DFT results

| compound | space group | case | theory | remark | atomic volume [Å³ per atom] | lab value |
|---|---|---|---|---|---|---|
| β-cristobalite-type GeO2 | I-42d | - | DFT (LDA) | - | 15.5 | GeO2 (P42/mnm): volume 9.21 Å³/atom (diffraction) |
| Cu2NI | P-6m2 | - | DFT-PBEsol | - | 17.8 | - |
| IrCo2Cu2Al5 | C2/m | - | MACE-MPA-0 (machine-learned potential) | - | 13.7 | - |
| YIn3C3 | P63/mmc | - | PET-OMat-S (machine-learned potential) | - | 16.6 | - |
| LiZrCoSi | P4_2/mmc | - | DFT-r2SCAN | - | 13.5 | - |
| Ta2InSe2S2 | Imm2 | - | DFT-r2SCAN | - | 23.1 | - |
| MgMn2SSe2 | Imm2 | - | DFT-r2SCAN | not the ground state | 24.7 | - |
| MnFe2PtNi4 | P4/mmm | - | DFT-PBEsol | - | 11.5 | - |
| Y2NbVO8 | I-4m2 | - | DFT-HSE06 | - | 13.9 | - |
| KFeO6I | P312 | at 5 GPa | DFT-PBEsol | - | 13.3 | - |
| V3Mo2Cr4 | P-3m1 | - | DFT-r2SCAN | - | 12.9 | - |
| AgCu3 | C2/m | +2.4% isotropic strain within the (001) plane | PET-MAD-S 1.6 (machine-learned potential) | - | 13.2 | - |
| Sn4Si3 | R3m | - | DFT-PBEsol | - | 28.0 | - |
| TaWC2 | Imm2 | - | MACE-MPA-0 (machine-learned potential) | - | 10.9 | - |
| Mn3Sn | Fm-3m | - | rVV10 | not the ground state; doubtful | 13.9 | Mn3Sn (P63/mmc): volume 15.77 Å³/atom (diffraction) |
| CoPtAl2 | P2_1 | uniaxially strained by -1.5% along [100] | DFT-PBEsol | - | 13.1 | - |
| CuHgScTe3 | Cm | - | MACE-MPA-0 (machine-learned potential) | - | 33.1 | - |
| ordered GaP0.875Sb0.125 | I-42m | +1.6% isotropic strain within the (001) plane | PET-OMAD-S (machine-learned potential) | - | 21.3 | - |
| SbSeBr (antimony selenobromide) | P6_3mc | - | r2SCAN+D4 | - | 30.1 | - |
| Sr2WO4 | I4/mmm | - | MACE-MPA-0 (machine-learned potential) | - | 14.8 | - |
| Hf2CrMoN2 | Amm2 | - | PET-OMat-S (machine-learned potential) | - | 13.2 | - |
| Nb2Re2S5Te3 | P3m1 | +1% biaxial strain in the (0001) plane | BEEF-vdW | - | 22.0 | - |
| CdBiP | C2 | - | DFT-r2SCAN | - | 28.1 | - |
| HfNiSi3 | Cmmm | - | DFT-HSE06 | - | 14.6 | - |